First-principles data

titanium vanadium carbide TiV₂C [P4/nmm, no. 129] by r2SCAN meta-GGA => heat of formation -0.49 eV/atom
CoNi2Cu [P4/mmm] by r2SCAN meta-GGA => heat of formation 0.07 eV/atom
BN [F-43m] by r2SCAN meta-GGA => heat of formation -1.30 eV/atom [experimental value: formation enthalpy -266.9 kJ/mol, or -1.383 eV/atom (powder, 298.15 K, fluorine bomb calorimetry)]
SrSc2TiS6 [P212121] by r2SCAN meta-GGA => heat of formation -2.04 eV/atom
Ru₂P₂Se [P6₃/mmc, no. 194] by r2SCAN+rVV10 => heat of formation -0.40 eV/atom
chromium hafnium nitride CrHf₃N₅ [Cmcm, no. 63] by r2SCAN meta-GGA => heat of formation -1.64 eV/atom
strontium hafnium oxide Sr₃HfO₅ [Pmc2₁, no. 26] by r2SCAN meta-GGA => heat of formation -3.29 eV/atom
Al₂BeGe₂As₄ [P1, no. 1] by r2SCAN+rVV10 => heat of formation -0.36 eV/atom
copper scandium gallium oxide CuSc₂GaO₆ [Ibca, no. 73] by r2SCAN+U => heat of formation -2.63 eV/atom
YAgTa2Te6 [P-1] by r2SCAN+rVV10 => heat of formation -0.64 eV/atom
silver aluminum tin germanide Ag₂AlSn₃Ge₃ [Cmcm, no. 63] by r2SCAN meta-GGA => heat of formation 0.05 eV/atom
hcp FeH by r2SCAN meta-GGA => heat of formation 0.07 eV/atom
YMo4N5 [C2/m] by r2SCAN meta-GGA => heat of formation -0.57 eV/atom
titanium tantalum vanadium nitride Ti₂TaVN₆ [P4̄m2, no. 115] by r2SCAN meta-GGA => heat of formation -1.31 eV/atom
sodium barium nickel oxide Na₂Ba₉Ni₄O₁₈ [P321, no. 150] by r2SCAN meta-GGA => heat of formation -2.10 eV/atom
ZrScPS₆ [C2/c, no. 15] by r2SCAN+rVV10 => heat of formation -1.27 eV/atom